Task: estimate the r2SCAN+SOC result for the (010) surface plane of CsNa<sub>2</sub>F<sub>3</sub> (Immm) (6.9 Å slab).
Answer: ionization energy 6.18 eV

Q: What does r2SCAN give for chromium-site nickel in CuCr<sub>2</sub>O<sub>4</sub> (Fd-3m) (dopant: Ni, 12.5%) (remark: doubtful)?
A: The density of states within about 0.4 eV of the Fermi level is 0.443 states/eV per atom, the spin polarisation near the Fermi level is 99.64 %, the net spin moment of the cell is 18 μB and the largest spin moment on one atom is 2.433 μB.

Q: What does r2SCAN+D3(BJ) give for Hg3InGa2Te3I3 (P31m)?
A: The energy of formation is -0.46 eV/atom.

Q: What does GW (G0W0@r2SCAN) give for the (100) surface of Pb2SeTe (Pmn21) (6.8 Å film)?
A: The calculated band gap is 1.51 eV.
When bulk PbSe0.5Te0.5 (alloy, Fm-3m) is measured, the band gap is 0.3 eV (300 K, optical gap).

Q: What does r2SCAN give for antimony-site phosphorus (site 5 of 5) in ordered GaAs<sub>0.375</sub>Sb<sub>0.625</sub> (P1) (1/10 substitution)?
A: The density of states within about 0.4 eV of the Fermi level is 0.036 states/eV per atom.

Q: What does HISS give for aluminum-site silicon in RuNiGaAl (Pmmm) (1/8 substitution)?
A: The density of states within about 0.4 eV of the Fermi level is 0.180 states/eV per atom.

Q: What does PBEsol+DMFT give for CoPt<sub>2</sub>Al<sub>4</sub> (R-3m)?
A: The largest lasting moment of a d shell in the paramagnet is 0.082 μB, the largest instantaneous moment of a d shell is 1.356 μB and the mass enhancement of the quasiparticles is 1.132.

Q: What does PBEsol give for the (010) surface plane of ordered Hf<sub>0.5</sub>Ti<sub>0.5</sub>N (Pmmn) (6.6 Å slab)?
A: The surface energy is 1.59 J/m2.

Q: What does PET-OMAD-S (machine-learned potential) give for Ba4CaAg (P4/mmm)?
A: The volume is 46.4 Å³/atom.

Task: estimate the HISS result for a neutral Fe-on-Pt antisite in Fe4RhPt (F-43m) (24-atom cell) (remark: doubtful: the cells may be in different spin or electronic states, so their differences needn't come from the stated change).
Answer: density of states within about 0.4 eV of the Fermi level 0.352 states/eV per atom, spin polarisation near the Fermi level -40.75 % and net spin moment of the cell 55.86 μB

Task: estimate the r2SCAN result for the (11-20) surface plane of HfTi<sub>3</sub>C<sub>2</sub>As<sub>2</sub> (P3m1) (8.0 Å slab).
Answer: density of states within about 0.2 eV of the Fermi level 0.374 states/eV per atom

Task: estimate the rev-vdW-DF2 result for aluminum-site indium in β-CoAl (1/16 substitution) (remark: doubtful: it includes the strain energy of another functional's geometry).
Answer: substitution energy 2.17 eV

Q: What does HSEsol+SOC give for a film, in (001) orientation, of CuBiO<sub>3</sub> (around 13 Å in thickness, indices relative to the ordered structure's axes, outermost Bi exchanged for P)?
A: The calculated smallest direct gap is 1.029 eV.

Task: estimate the vdW-DF3-opt2 result for Na<sub>3</sub>N (Pm-3m).
Answer: density of states within about 0.4 eV of the Fermi level 0.678 states/eV per atom

Task: estimate the PBEsol result for a neutral vacancy on the oxygen sublattice (site 5 of 5) in Ca<sub>2</sub>VMnO<sub>7</sub> (Cm) (33 atoms per supercell).
Answer: net spin moment of the cell 8 μB and largest spin moment on one atom 2.190 μB

Task: estimate the HSE06+D3(BJ) result for oxygen-site hydrogen (3-fold site) in orthorhombic CuGeO<sub>3</sub> (1/18 substitution) (remark: not the ground state).
Answer: calculated widest gap near the Fermi level 1.582 eV, calculated gap between filled and empty levels 0.905 eV, net spin moment of the cell 5 μB and largest spin moment on one atom 0.778 μB
When undoped CuGeO3 (Pmma) is measured, the optical gap is 3.5 eV (roughly, at an unstated temperature, from the absorption edge).